## MgZnO2 (Cm, #8)
r2SCAN results
mean electron effective mass: 0.30 electron masses

## MoCSi (I4mm, #107), +1.6% biaxial strain in the (001) plane, other dimensions held
PBE results
density of states within about 0.2 eV of the Fermi level: 0.536 states/eV per atom
mean Fermi velocity: 4.131 10⁵ m/s
energy relative to the unstrained cell: 6.076 meV/atom
mean in-plane stress, positive in tension: 4.997 GPa

## KNbO3 (Pm-3m, #221)
revPBE results
formation energy: -2.43 eV per atom
experiment: KNbO3 (orthorhombic perovskite, Amm2): formation enthalpy -1336 kJ/mol (powder, 298 K, oxide melt solution calorimetry with thermochemical cycle)

## VNbCB (R3m), on the lattice of VNbCN
BLYP results
remark: doubtful: the average over energy may be far from the value at the Fermi level itself, and can even change the other way
density of states within about 0.2 eV of the Fermi level: 0.459 states/eV per atom